| Compound | Space group | System | Functional | Remark | Result | expt. |
|---|---|---|---|---|---|---|
| ZnCo2S4 | Fd-3m | +3% uniaxial strain along [001] | PET-MAD-S 1.6+D3(BJ) (machine-learned potential) | - | V/N 16 A^3/atom | - |
| CoAl | R-3m, No. 166 | antiferromagnetic order between adjacent (10-11) planes | DFT (LDA) | - | average DOS within approximately ±0.4 eV of the Fermi level 1.114 states/eV per atom; maximum atom-resolved spin moment 0.000 μB | - |
| Sn3C2Ge | P63mc | - | PET-OMat-S (machine-learned potential) | - | Hill shear modulus 34.79 GPa; Hill Young's modulus EH 90.26 GPa; C11 112.1 GPa; C12 39.99 GPa; C13 59.77 GPa; C33 133.4 GPa | - |
| Sr3SbFeO6 | R-3c, No. 167 | - | PBE+U | - | V/N 15 A^3/atom | - |
| ordered W0.25Mo0.75S1.5Se0.5 | Cm, No. 8 | biaxially strained by +1.5% in the (100) plane | PBE+D3(BJ) | - | V/N 18 A^3/atom | - |
| MnS | Cmc21, No. 36 | +1.5% shear, axes [100] and [010] | DFT-PBEsol | - | nearest-neighbor distance averaged over all atoms 2.315 Å; minimum distance from S to its nearest neighbors 2.315 Å; first-shell S bond distance (max.) 2.333 Å | - |
| RhCo4Ni | P3m1, No. 156 | uniaxial strain ∥ [1-100]: +2.25% | DFT-PBEsol | - | average DOS within approximately ±0.2 eV of the Fermi level 1.269 states/eV per atom; DOS spin polarization near EF -47.56 %; maximum atom-resolved spin moment 1.725 μB; total energy per atom referenced to zero strain 5.129 meV per atom; σ_uniaxial (tensile > 0) 6.665 GPa | - |
| Ga2InPAs2 | I-4m2, No. 119 | - | PET-OMat-S (machine-learned potential) | without LO-TO splitting | highest Γ-point phonon frequency 321 cm⁻¹ | - |
| Sr2NCl | R-3m | +1% biaxial strain in the (0001) plane | CHGNet 0.3.0+D3(BJ) (machine-learned potential) | - | V/N 23 A^3/atom | unstrained Sr2NCl (R-3m): volume 22.81 Å³/atom (diffraction) |
| perovskite TiFeO3 | Pnma, No. 62 | biaxially strained by -1% in the (100) plane | SevenNet-l3i5 (machine-learned potential) | not the ground state | V/N 10 A^3/atom | unstrained TiFeO3 (R-3): volume 10.53 Å³/atom (diffraction) |
| ordered Mo0.5W0.5Sb | P-3m1, No. 164 | in the CrWSb2 lattice | DFT-PBE | - | average Fermi velocity 3.222 10⁵ m/s; DOS spin polarization near EF -9.44 %; maximum atom-resolved spin moment 0.837 μB | - |
| MnFePt6 | P4/mmm, No. 123 | - | DFT-PBE | - | V/N 15 A^3/atom | - |
| ordered InTe0.5S0.5 | Fmmm, No. 69 | biaxially strained by +1% in the (010) plane | DFT-r2SCAN | - | first-shell Te bond distance (max.) 2.822 Å; out-of-plane strain ε⊥ for the (010) orientation -0.679 % | - |
| Ru2CoNi | P4/mmm | - | DFT-PBE | doubtful | average Fermi velocity 2.620 10⁵ m/s | - |
| cuprite Cu2O | - | - | r²SCAN+D3(BJ) | - | V/N 13 A^3/atom | volume 12.97 Å³/atom (diffraction) |
| MoNbRu2 | I4/mmm, No. 139 | +5.4% shear, axes [001] and [110] | DFT-PBE | - | average DOS within approximately ±0.2 eV of the Fermi level 1.246 states/eV per atom; average Fermi velocity 4.294 10⁵ m/s; total energy per atom referenced to zero strain 14.97 meV per atom; τ_shear 5.512 GPa | - |
| 2H-WSe2 | P63/mmc, No. 194 | biaxially strained by -1.6% in the (0001) plane | GW (G0W0@PBE) | - | calculated VBM–CBM gap 1.2 eV | unstrained WSe2 (2H, P63/mmc): band gap 1.3 eV (time-resolved ARPES) |
| LiLu4AlSe8 | F-43m, No. 216 | biaxially strained by +1.2% in the (110) plane | DFT-PBEsol | - | electron effective mass 0.26 mₑ | - |
| MgCdIn4Se8 | F-43m | - | DFT-r2SCAN | - | lattice constant a 11.39 Å; mass density 5.516 g/cm^3; nearest-neighbor distance averaged over all atoms 2.664 Å | - |
| FeCoMnNi | Pmmm | -2% uniaxial strain along [100] | DFT-PBEsol | - | first-shell Co bond distance (max.) 2.469 Å; mean transverse strain ε_trans 0.743 % | - |
| TiTaNb2Rh4 | Amm2, No. 38 | - | DFT-PBE | - | average DOS within approximately ±0.2 eV of the Fermi level 0.473 states/eV per atom | - |
| SrRuO3 | I4/mcm, No. 140 | - | CHGNet 0.3.0 (machine-learned potential) | - | V/N 13 A^3/atom | SrRuO3 (Pnma): volume 12.08 Å³/atom (diffraction) |
| CsInCl4 | P42/nmc, No. 137 | at a pressure of 8 GPa | DFT-HSE06 | - | calculated VBM–CBM gap 4.9 eV | - |
| Sr2MnO3Cl | P4/nmm, No. 129 | FM ordering | DFT-PBEsol | - | V/N 15 A^3/atom | Sr2MnO3Cl (P4/nmm): volume 15.60 Å³/atom (diffraction) |